First-principles data

Compound & Symmetry & System & Functional & Remark & Result & measured \\
\hline
InB7N8 & Imm2 & - & vdW-DF & doubtful: it includes the strain energy of another functional's geometry & formation energy -0.7 eV per atom & - \\
SnZn4S5 & R3m & - & DFT (PBE) & - & calculated smallest direct gap 1.509 eV & - \\
Ga1 N2 Sc1 & #123 & - & DFT (PBEsol) & - & volume 10 Å³ per atom & - \\
F2 Nb1 Te1 & #123 & - & WC & - & formation energy -1.9 eV per atom & - \\
Mo1 O12 W3 & #123 & biaxially strained by +2.4% in the (110) plane & DFT (PBEsol) & - & energy relative to the unstrained cell 19.91 meV/atom; mean in-plane stress, positive in tension 9.630 GPa & - \\
Cr6 P1 Sb5 & #155 & - & SevenNet-l3i5 (machine-learned potential) & - & shear modulus (Hill average) 33.80 GPa; Young's modulus (Hill average) 87.22 GPa; elastic constant C11 104.8 GPa; elastic constant C12 63.87 GPa; elastic constant C13 43.82 GPa; elastic constant C33 111.9 GPa & - \\
S1 Se3 W2 & - & sheet, ε_biax = +1% in plane & DFT (PBE) & doubtful & ionization energy 5.4 eV & - \\
Cd3 S2 Se1 & #156 & biaxially strained by -1% in the (0001) plane & GW (G0W0@PBE) & - & calculated smallest direct gap 1.256 eV & - \\
As3 Ga2 In3 P2 & #160 & - & revPBE+D3(BJ) & doubtful: it includes the strain energy of another functional's geometry & formation energy -0.1 eV per atom & - \\
Cd4Zn2SSe5 & P3m1 & - & r2SCAN meta-GGA & - & volume 26 Å³ per atom & - \\
1T-tin diselenide & #164 & - & revPBE+D3(BJ) & - & lowest optical phonon at the zone centre (negative if imaginary) 131.9 cm⁻¹ & - \\
L10 PtZn & P4/mmm & +0.5% biaxial strain in the (001) plane & DFT (PBE) & without LO-TO splitting & highest zone-center phonon 191 cm⁻¹ & - \\
Ba2 O6 Se1 Sr1 & #148 & - & r2SCAN meta-GGA & - & electron effective mass 0.54 electron masses & - \\
barium hexaboride & #221 & biaxially strained by -3.6% in the (110) plane & PET-OMAD-S+D3(BJ) (machine-learned potential) & - & volume 10 Å³ per atom & unstrained BaB6 (Pm-3m): volume = 11.11 Å³/atom (diffraction) \\
CoAl & C2/m & spins ferromagnetic & DFT (PBE) & - & formation energy -0.4 eV per atom & CoAl (cubic, Pm-3m): formation enthalpy = -110.5 kJ/mol (298 K) \\
Hf3 O8 W1 & #65 & biaxially strained by -0.5% in the (001) plane & DFT (PBE) & doubtful & density of states within about 0.4 eV of the Fermi level 0.525 states/eV per atom & - \\
Al5 As1 Sb4 & #160 & - & SevenNet-l3i5 (machine-learned potential) & - & elastic constant C44 16.49 GPa & - \\
Ge2 Ni1 Pd1 & #31 & - & DFT (PBE) & - & lattice constant a 3.553 Å; lattice constant b 5.627 Å; lattice constant c 6.092 Å; density 8.464 g/cm³; mean distance to the nearest neighbour 2.438 Å; shortest distance from Ge to its first shell of neighbours 2.429 Å & - \\
Al2 As2 In2 P1 Sb1 & #1 & 56% unlike-species pairs, P1 ordering & MACE-MPA-0 (machine-learned potential) & - & volume 27 Å³ per atom & - \\
Mo1 P4 Ta2 V1 & #6 & - & DFT (PBE) & - & lattice constant a 5.802 Å; lattice constant b 3.312 Å; lattice constant c 6.340 Å; density 8.625 g/cm³; mean distance to the nearest neighbour 2.450 Å; β of the conventional cell 90.02 ° & - \\
Cs1 La1 S6 Ti2 & #187 & pressure: 1.5 GPa & DFT-LDA & - & density of states within about 0.2 eV of the Fermi level 0.292 states/eV per atom & - \\
Hg1 S2 Zn1 & #156 & - & DFT-LDA & - & volume 22 Å³ per atom & - \\
Br3 Cl3 K2 Te1 & #160 & - & r2SCAN+rVV10 & - & calculated smallest direct gap 2.626 eV & - \\
Ag1 Cu1 Pd1 Sn1 & #216 & - & DFT-LDA & - & density of states within about 0.2 eV of the Fermi level 0.318 states/eV per atom; mean Fermi velocity 10.45 10⁵ m/s & - \\